PBEsol run on TiO2(B) [C2/m] finished: volume = 12 Å^3/atom [observed: TiO2 (P42/mnm): volume 10.41 Å³/atom (diffraction)]
WC run on cubic Laves phase SrPd2 [Fd-3m], Co substituting for Pd, 1 in 16 finished: energy of substitution = 1.9 eV
PBEsol run on ordered In0.75Ga0.25P(010) slab [Cm], 10.2 Å thick film finished: calculated band gap Eg = 1.0 eV [observed: In0.75Ga0.25P (P63mc): band gap 1.6 eV (nanostructure, 10 K, photoluminescence assigned to band-to-band emission)]
r2SCAN run on ordered SnSe1.5S0.5, Ga_Sn (next to 6 Se) in a sheet, 1/12 substitution (remark: doubtful) finished: net spin magnetisation per cell = 0.975 Bohr magnetons
PBEsol run on rhenium (Re) [P63/mmc], (10-11)-oriented surface, 8.7 Å thick film finished: surface formation energy = 3.9 J/m^2
LDA run on Nb2C [P-3m1], (11-20) surface, 7.8 Å film (remark: doubtful: it includes the strain energy of another functional's geometry) finished: surface formation energy = 3.5 J/m^2
PET-OMat-S (machine-learned potential) run on IrCu5Al4(010) slab [C2/m], 8.0 Å thick film finished: surface formation energy = 1.4 J/m^2
r2SCAN run on B20 manganese silicide [P213] finished: N(E) within ~0.4 eV of EF = 0.382 states/eV per atom, electron spin polarization in an energy window around EF = -29.74 %, maximum site-projected spin moment = 2.276 Bohr magnetons [observed: ordered moment 0.4 μB (for Mn, roughly, in the limit of 0 K)]
rigid-ion Morse (force field) run on ZrGe2SiO8 [Pm] finished: volume = 10 Å^3/atom
MS2 run on hcp aluminium(10-10) slab [P63/mmc], 19.7 Å thick film (remark: doubtful: it includes the strain energy of another functional's geometry) finished: surface formation energy = 1.0 J/m^2 [observed: Al (fcc, Fm-3m): mean surface energy 1.1 J/m²]
PBEsol run on RhNiAl2(110) slab [P4/mmm], 4.2 Å thick film (remark: doubtful: it includes the strain energy of another functional's geometry) finished: surface formation energy = 2.0 J/m^2
PET-MAD-S 1.6 (machine-learned potential) run on CdO [Fm-3m] finished: bulk modulus K = 148 GPa [observed: bulk modulus 147 GPa (powder, high-pressure X-ray diffraction)]
PBEsol+D3(BJ) run on LiNbO3-type magnesium metasilicate, neutral Si_Mg, relative to the pure elements, supercell of 40 atoms (remark: doubtful: it includes the strain energy of another functional's geometry) finished: energy of formation = 5.8 eV
PBE run on NaBiO2 [C2/c], (001) surface, 4.8 Å film finished: IP = 4.8 eV
PBE run on Pd2InSb [Pmma], (100) surface, 7.9 Å film finished: vacuum work function = 4.4 eV
r2SCAN run on Sn2GeC3Si4 [Cm] finished: density = 4.641 g/cm3, average nearest-neighbor distance = 2.036 Å, unit-cell parameter a = 20.57 Å, b-axis length = 3.175 Å, cell parameter along the c axis = 5.154 Å, lattice parameter β (conventional cell) = 102.9 deg
PET-MAD-S 1.6 (machine-learned potential) run on BaCu2PAs [I4mm] finished: bulk modulus K = 65 GPa
PET-OMAD-S (machine-learned potential) run on InGaAl2N4 [R3m], Sc_In, 1/4 substitution finished: energy of substitution = -3.8 eV
PET-OMAD-S (machine-learned potential) run on Zn5S4Se [Cm] (remark: without LO-TO splitting) finished: highest-frequency Γ mode without LO–TO splitting = 329 cm^-1
PBE run on ZnHgIn4S8 [F-43m] finished: birefringence Δn (ne − no) = 0.000
PBE run on Ba2SrTi3O9 [Pm], Fe_Ti (site 1 of 2), 1/6 substitution finished: net spin magnetisation per cell = 4 Bohr magnetons, maximum site-projected spin moment = 3.061 Bohr magnetons
r2SCAN run on Cd4ZnTe5 [Imm2] finished: directional harmonic mean hole mass ⟨1/mh*⟩⁻¹ = 0.208 m0
r2SCAN run on Si4C3Ge [Cm], (010) surface, 6.4 Å film finished: E_vac − E_CBM = 4.3 eV
r2SCAN run on Cs2MnTe2 [C2/c], K_Cs, 1/12 substitution finished: unit-cell parameter a = 10.71 Å, b-axis length = 15.33 Å, cell parameter along the c axis = 7.138 Å, ⟨dNN⟩ (dopant site, 10-fold coordination) = 3.950 Å, volumetric strain based on volume per atom = -1.252 %
PBE run on AlB2-type titanium diboride(11-20) slab, 6.0 Å thick film (remark: doubtful: it includes the strain energy of another functional's geometry) finished: surface formation energy = 4.0 J/m^2
LDA run on LiBiCl4 [C2/m] finished: volume = 24 Å^3/atom
PET-OMat-S (machine-learned potential) run on Ti2VCN2 [Immm] finished: volume = 9 Å^3/atom
LDA run on NbW2CN2(11-20) slab [P-6m2], 7.2 Å thick film finished: average nearest-neighbor distance = 2.099 Å, distance between the top and bottom atomic planes of the slab = 5.669 Å, smallest interatomic separation = 2.015 Å
r2SCAN run on SrFe4Sb12 [Im-3] (remark: doubtful) finished: N(E) within ~0.4 eV of EF = 0.372 states/eV per atom, electron spin polarization in an energy window around EF = -80.78 %
MACE-MPA-0 (machine-learned potential) run on nickel trialuminide (NiAl3) [R-3m], (11-20)-oriented surface, 8.6 Å thick film finished: surface formation energy = 1.2 J/m^2
r2SCAN+rVV10 run on CdZn2Te3 [P3m1], Au substituting for Zn (site 1 of 2), 1 in 8 finished: energy of substitution = 1.6 eV
LDA run on potassium chloroaurate (KAuCl4) [I4/mcm] finished: minimum optical phonon frequency ω_min at the Γ point (imaginary modes negative) = 22.52 cm^-1